First-principles data

Within mBEEF, C2InSZr4 (No. 187) (remark: doubtful: it includes the strain energy of another functional's geometry) is found to have an enthalpy of formation of -1.16 eV/atom. CMoNNb (No. 187) was studied in PET-OMat-S (machine-learned potential), where its enthalpy of formation equals -0.39 eV/atom. Cl5FKPdRb2 (No. 8) was studied in optB86b-vdW (remark: doubtful: it includes the strain energy of another functional's geometry), where its enthalpy of formation equals -1.68 eV/atom. Within hybrid DFT (HSE06), BaMgO8Si2Sr2 (No. 164) is found to have an enthalpy of formation of -3.09 eV/atom. Within DFT (r2SCAN), Ge4ScY3 (No. 8) is found to have an enthalpy of formation of -0.95 eV/atom. RbCrF6 (R-3) was studied in DFT (PBEsol), where its enthalpy of formation equals -2.51 eV/atom. MgYCo4 (F-43m) was studied in BEEF-vdW, where its enthalpy of formation equals -0.14 eV/atom. LaTi2NiPd (I4mm) was studied in DFT (LDA), where its enthalpy of formation equals -0.35 eV/atom. Within PET-MAD-S 1.6 (machine-learned potential), Li2MgSe4Ti (No. 82) is found to have an enthalpy of formation of -1.35 eV/atom. Within DFT (PBEsol), BaCaO6RuSr (No. 82) is found to have an enthalpy of formation of -2.27 eV/atom. Within DFT (PBEsol), Al3GaO8Ti (No. 8) is found to have an enthalpy of formation of -2.85 eV/atom. Within hybrid DFT (HSE06), KLaO6Si2 (No. 225) is found to have an enthalpy of formation of -2.68 eV/atom. B8 BeS was studied in r2SCAN+D3(BJ), where its enthalpy of formation equals -0.72 eV/atom. In the lab, BeS (zincblende, F-43m) shows a formation enthalpy of -56 kcal/mol (298.15 K, solution calorimetry). AlMnNi2 (No. 225) was studied in TPSS, where its enthalpy of formation equals -0.41 eV/atom. When AlMnNi2 (alloy, Pm-3m) is measured, the formation enthalpy is -128 kJ/mol (high-temperature direct reaction calorimetry). Within hybrid DFT (HSE06), Si4TaV (No. 8) (remark: doubtful: it includes the strain energy of another functional's geometry) is found to have an enthalpy of formation of -0.08 eV/atom. HgSnBi2 (I-42d) was studied in DFT (LDA) (remark: doubtful: it includes the strain energy of another functional's geometry), where its enthalpy of formation equals 0.14 eV/atom.